First-principles data

[r2SCAN+U] titanium dioxide(001) slab (#12), on: cation: H2O adsorption energy (ΔE_ads) at a cationic metal or metalloid center = -0.79 eV, NH3 adsorption energy (ΔE_ads) at a cationic metal or metalloid center = -1.03 eV, relative energy of adsorption ΔE_ad(H2O) − ΔE_ad(NH3) at a surface metal or metalloid ion = 0.24 eV
[DFT-r2SCAN] NiZr2N3 (P21/m): K_0 = 197 GPa
[r2SCAN+rVV10] Pd2CuAg(103) slab (#123): E_surf = 1.78 J/m^2
[DFT-r2SCAN] WNiBe(100) slab (#74), nonmagnetic calculation: E_surf = 3.27 J/m^2
[r2SCAN+rVV10] Cu2CdSnTe3S (#8): theoretical density = 5.88 g/cm³, decomposition energy (negative if stable) = 32 meV atom⁻¹, energy of cohesion = 3.25 eV atom⁻¹
[DFT-r2SCAN] CsTa14W2Si16N40 (#5): flatness of the Wulff construction = 18.81, largest {hkl} Wulff area fraction = 92 %
[DFT-r2SCAN] LuCo2P2(103) slab (#139): work function φ = 3.93 eV
[DFT-r2SCAN] MgCuGa2 (#62): volume per atom = 16.2 A^3/atom
[r2SCAN+rVV10] SrSn2Bi (#166): net spin moment = 0.00 μB per atom
[DFT-HSE06] AcTaO4 (Pnma): theoretical band gap = 4.96 eV
[DFT-r2SCAN] Ta2Ru3Hg2 (#139): volume per atom = 17.3 A^3/atom
[DFT-HSE06] beta-gallium oxyhydroxide (#31): theoretical minimum direct energy gap = 5.20 eV, theoretical band gap in the presence of spin-orbit coupling = 5.20 eV, theoretical density = 5.39 g/cm³, decomposition energy (negative if stable) = 20 meV atom⁻¹; vs measured: GaO(OH) (Pnma): band gap 5.27 eV (film), band gap 4.9 eV (nanostructure, UV-vis absorption); GaO(OH) (orthorhombic, Pnma): density 5.23 g/cm³ (298 K)